We ran HISS on the MgBiS2Br (100) surface (space group C2/m, #12) (film thickness 6.3 Å) and found that its calculated bandgap energy is 2.42 eV.
We ran SCAN+rVV10 on the MoFeRhNi (100) surface (space group I-4m2, #119) (film thickness 9.1 Å) (remark: doubtful) and found that its calculated bandgap energy is 0.00 eV.
We ran HLE17 on Al2B3As3Sb2 (space group Imm2, #44) and found that its calculated bandgap energy is 0.15 eV.
We ran HSE on La4Zn3Ga (space group R-3m) and found that its calculated bandgap energy is 0.00 eV.
We ran SCAN+rVV10 on the Mn2Fe3Ni2 (100) surface (space group C2/m, #12) (film thickness 4.9 Å) (remark: not the ground state) and found that its calculated bandgap energy is 0.00 eV.
When a thin (010)-oriented layer of CoPt3Ni3 (~7 Å thick, indexed on the ordered crystal's axes, outermost Pt replaced by Au) is calculated with HSEsol, the calculated bandgap energy is 0.00 eV.
When the GaB2P2Sb (11-20) surface (space group P3m1, #156) (film thickness 9.0 Å) is calculated with GGA-PBEsol, the calculated bandgap energy is 0.24 eV.
We ran HSE on the Pt5Sn (100) surface (space group C2/m, #12) (film thickness 12.5 Å) and found that its calculated bandgap energy is 0.00 eV.
We ran HSE06+D3(BJ) on MnTa2S6 (space group C2/m, #12) and found that its calculated bandgap energy is 0.00 eV.
We ran PBEsol+DMFT on the (010) surface of Ca2Mn2P2N (space group C2/m) (3.7 Å film) and found that its calculated bandgap energy is 0.00 eV.
We ran HSE on a thin (0001)-oriented layer of RhPd (approximately 9 Å in thickness, {0001}-oriented with respect to the parent hexagonal axes) and found that its calculated bandgap energy is 0.00 eV.
When Zn3CdHgSeTe4 (space group Pm, #6) is calculated with HSE, the calculated bandgap energy is 0.83 eV.
When MgCd2Hg2Se5 (space group I-4m2, #119) is calculated with mTASK, the calculated bandgap energy is 1.19 eV.
When the TiRu4Ge3 (100) surface (space group I4/mmm, #139) (film thickness 6.4 Å) is calculated with r²SCAN, the calculated bandgap energy is 0.00 eV.
We ran HSE12 on Ti2Pt3 (space group Cmcm, #63) and found that its calculated bandgap energy is 0.00 eV.
When PdSeO3 (space group P21/m, #11) is calculated with mBEEF, the calculated bandgap energy is 1.46 eV. Experiment gives PdSeO3 (P21/m) an optical gap of 2.71 eV (nanostructure, 2 layers, UV-vis absorption).
When PdNiSb (space group F-43m, #216) is calculated with HISS, the calculated bandgap energy is 0.00 eV.
We ran HSE on the In3Se (11-20) surface (space group R-3m, #166) (film thickness 9.8 Å) and found that its calculated bandgap energy is 0.00 eV.
When a two-dimensional (2D) nanosheet of Ti2SiAsTe2 (space group P-4m2, #115) (2-layer-thick film) is calculated with HSE06+D3(BJ), the calculated bandgap energy is 0.00 eV.
When Hf4InC2Te (space group Amm2) is calculated with GGA-PBEsol, the calculated bandgap energy is 0.00 eV.
We ran HISS on the (100) surface of Pb3SSeTe (space group C2/m) (13.0 Å film) and found that its calculated bandgap energy is 1.26 eV.
We ran HSE on the HfTi2C2N (11-20) surface (space group P3m1, #156) (film thickness 9.3 Å) and found that its calculated bandgap energy is 0.00 eV.
We ran HSE on a thin (110)-oriented layer of Tl5BiTe4 (~9 Å thick, indexed on the ordered crystal's axes, outermost Tl replaced by In) and found that its calculated bandgap energy is 1.01 eV.
We ran rev-vdW-DF2 on a two-dimensional (2D) nanosheet of WMoS2Se2 (space group Pmc21, #26) (2-layer-thick film) and found that its calculated bandgap energy is 1.21 eV. In experiments on WMoS2Se2 (alloy, P63/mmc), the optical gap is 1.74 eV (nanostructure, UV-Vis absorbance).